Computed values

HSE06+D3 gives TbIG (Fe5Tb3O12) a cell volume per atom of 11.7 Å^3/atom. In the lab, it shows a volume of 12.02 Å³/atom (diffraction).
RPBE predicts that CoLaGe3 [I4mm] has a cell volume per atom of 19.4 Å^3/atom. As measured, it has a volume of 18.67 Å³/atom (diffraction).
r2SCAN+rVV10 gives M'-type TaYO4 a cell volume per atom of 12.1 Å^3/atom. Experiment gives TaYO4 (P2/c) a volume of 12.25 Å³/atom (diffraction).
HSE06+D3 gives spinel CdYb2S4 a cell volume per atom of 23.6 Å^3/atom. Experiment gives it a volume of 24.24 Å³/atom (diffraction).
HSEsol gives holmium orthoferrite (FeHoO3) a cell volume per atom of 10.8 Å^3/atom. In experiments on it, the volume is 11.22 Å³/atom (diffraction).
revPBE gives ZrLa2S5 [Pnma] a cell volume per atom of 22.7 Å^3/atom. In the lab, it shows a volume of 21.71 Å³/atom (100 K, diffraction).
r2SCAN-L predicts that AgTe [Pnma] has a cell volume per atom of 27.2 Å^3/atom. Experimentally, it has a volume of 25.74 Å³/atom (diffraction).
r2SCAN-L gives Zr2Ag [I4/mmm] a cell volume per atom of 21.5 Å^3/atom. Experiment gives it a volume of 21.08 Å³/atom (diffraction).
revTPSS gives Fe3Al2Si4 [Cmcm] a cell volume per atom of 12.1 Å^3/atom. Measurements on it find a volume of 12.81 Å³/atom (293 K, diffraction).
r2SCAN+D4 gives Cs2HfF6 [P-3m1] a cell volume per atom of 19.3 Å^3/atom. In the lab, it shows a volume of 19.65 Å³/atom (diffraction).
r2SCAN meta-GGA gives ZnMn2As2 [P-3m1] a cell volume per atom of 19.5 Å^3/atom. As measured, it has a volume of 19.13 Å³/atom (diffraction).
PBE0 gives CuGd2BaO5 [Pnma] a cell volume per atom of 14.1 Å^3/atom. Experimentally, CuGd2BaO5 (Pnma) has a volume of 14.16 Å³/atom (diffraction).